LaRu2Al10 in Cmcm
functional: DFT (r2SCAN)
principal component of the electric field gradient at the lanthanum site: -0.79 ×10²¹ V/m²
EFG asymmetry parameter η at the La site: 0.40
unsigned quadrupole coupling constant (QCC) of La: 3.92 MHz
maximum lanthanum nuclear quadrupole resonance (NQR) frequency: 0.827 MHz
principal component of the electric field gradient at the ruthenium site: 2.75 ×10²¹ V/m²
EFG asymmetry parameter η at the Ru site: 0.48

yttrium plutonium oxide Y6PuO12 in R-3, No. 148
functional: DFT (r2SCAN)
electron effective mass: 45.00 m_0

cesium thallium cerium bromide CsTlCeBr6 in P-31c, No. 163
functional: DFT (r2SCAN)
electronic band gap at the r2SCAN level without SOC: 1.22 eV

RbMnO4 in Pnma
functional: DFT (r2SCAN)
ΔE_hull: 12 meV/atom
cohesive energy: 4.13 eV atom⁻¹
density: 3.31 g cm⁻³
experiment: density = 3.24 g/cm³

intermetallic ErNiAl in P-62m, No. 189
functional: DFT (r2SCAN)
Er 5d orbital occupancy per atom: 2.3
occupied Er 5d band center relative to the Fermi level: -2.32 eV
Ni 3d orbital occupancy per atom: 8.9
occupied Ni 3d band center relative to the Fermi level: -1.98 eV
Al 3p orbital occupancy per atom: 2.3
occupied Al 3p band center relative to the Fermi level: -2.75 eV

Cs3Rb2Cl3F2 in I4/mmm
functional: r²SCAN + SOC
magnitude of the valence-band spin splitting: 0.00 meV
α (VB spin splitting): 0.00 eV Å
conduction-band spin splitting: 0.00 meV
linear spin-splitting coefficient of the conduction band: 0.00 eV Å

intermetallic Ba5Mg4In4 in I4/m, No. 87
functional: DFT (r2SCAN)
shortest Mg–In bond length: 2.98 angstrom
shortest Ba–In bond length: 3.54 angstrom

niobium iron phosphide Nb4FeP in P4/mcc, No. 124
functional: DFT (r2SCAN)
principal component of the electric field gradient at the phosphorus site: 7.67 ×10²¹ V/m²
EFG asymmetry parameter η at the P site: 0.00

cadmium chromium protactinium oxide Cd4CrPaO8 in R3m, No. 160
functional: r²SCAN+U
Cd 4d orbital occupancy per atom: 9.9
mean energy of the filled cadmium 4d states measured from the valence band edge: -6.89 eV
Cr 3d orbital occupancy per atom: 4.0
mean energy of the filled chromium 3d states measured from the valence band edge: -1.89 eV
Pa 6d orbital occupancy per atom: 1.7
mean energy of the filled protactinium 6d states measured from the valence band edge: -4.14 eV

CrFe3As4 in Pm
functional: DFT (r2SCAN)
Cr 3d orbital occupancy per atom: 5.1
occupied Cr 3d band center relative to the Fermi level: -2.26 eV
Fe 3d orbital occupancy per atom: 6.8
occupied Fe 3d band center relative to the Fermi level: -2.76 eV
As 4s orbital occupancy per atom: 1.7
occupied As 4s band center relative to the Fermi level: -11.80 eV

TaP2Se6 in R3, No. 146
functional: r²SCAN+rVV10
elastic stiffness C11: 64.0 GPa
elastic stiffness C12: 11.4 GPa
elastic stiffness C13: 2.8 GPa
elastic stiffness C33: 31.1 GPa
elastic stiffness C44: 10.3 GPa
elastic stiffness C14: 0.3 GPa

intermetallic MnRh3Al2 in P-3m1, No. 164
functional: DFT (r2SCAN)
heat of formation: -0.97 eV atom⁻¹

lanthanum zirconium nitride La3ZrN4 in Cmmm, No. 65
functional: DFT (r2SCAN)
mean Bader atomic volume of lanthanum: 19.4 Å^3
mean Bader atomic volume of zirconium: 12.5 Å^3
mean Bader atomic volume of nitrogen: 15.4 Å^3

CaPtGaSn in Cmc21
functional: DFT (r2SCAN)
Pt 5d orbital occupancy per atom: 9.1
occupied Pt 5d band center relative to the Fermi level: -3.72 eV
Ga 4s orbital occupancy per atom: 1.3
occupied Ga 4s band center relative to the Fermi level: -6.46 eV
Ga 4p orbital occupancy per atom: 2.4
occupied Ga 4p band center relative to the Fermi level: -3.23 eV

Sc4RhBi in P21/m
functional: DFT (r2SCAN)
electronic density of states at the Fermi level N(EF): 0.65 per eV per atom

Rb2U3TaO12 in C2/m
functional: r²SCAN+U
electron effective mass along [010]: 12 m_0

potassium uranium zirconium sulfide K2U2ZrS6 in C2/m, No. 12
functional: r²SCAN+rVV10
free-carrier plasma frequency: 0.66 eV
square root of the mean-square Fermi velocity: 2.10 ×10⁵ m/s
bulk resistivity × electron mean free path: 279 ×10⁻¹⁶ Ω m²
minimum unscreened plasma frequency: 0.19 eV
maximum Drude plasma frequency: 0.83 eV
electrical resistivity times electron mean free path (ρ·λ) for transport along the best axis: 180 ×10⁻¹⁶ Ω m²

Li2NiP2S6 in P312, No. 149
functional: DFT (r2SCAN)
mean Bader atomic volume of lithium: 3.6 Å^3
mean Bader atomic volume of nickel: 11.0 Å^3
mean Bader atomic volume of phosphorus: 11.3 Å^3
mean Bader atomic volume of sulfur: 27.6 Å^3

intermetallic ScW in P4/nmm, No. 129
functional: DFT (r2SCAN)
total DOS at the Fermi energy calculated with SOC: 0.74 per eV per atom
cohesion energy calculated with SO coupling: 5.65 eV atom⁻¹

LiWF5 in C2/c
functional: r²SCAN+U
electron effective mass for density of states calculations: 19 m_0
CB effective density of states at room temperature: 2e+21 per cm³
energy separation to the next conduction band of the same spin: 0.93 eV
mh* (DOS): 30 m_0
effective density of states at the valence band edge at room temperature: 4.1e+21 per cm³
spacing between the uppermost valence band and the next one of like spin: 0.05 eV

C5H3Ag2N3O5 in P2_1/c, No. 14
functional: r²SCAN+rVV10 shifted to the HSE06 gap
zero-frequency electronic refractive index: 1.89
electronic contribution to the dielectric constant: 3.59
real part of the complex refractive index at 589 nm: 1.95
birefringence in the long-wavelength limit: 0.258
optical birefringence at 589 nm: 0.292
constringence: 19

NaH2AsO4·H2O in P21/m
functional: r²SCAN+rVV10
atomic volume: 10.0 Å^3/atom
experiment: volume = 10.66 Å³/atom (diffraction)

VCrRuGe in F-43m
functional: DFT (r2SCAN)
free-carrier plasma frequency: 3.32 eV
square root of the mean-square Fermi velocity: 3.60 ×10⁵ m/s
bulk resistivity × electron mean free path: 16.9 ×10⁻¹⁶ Ω m²
current spin polarization: -99 %

hafnium titanium nitride Hf12TiN7 in R-3, No. 148
functional: DFT (r2SCAN)
shortest Hf–N bond length: 2.19 angstrom
shortest Ti–N bond length: 2.20 angstrom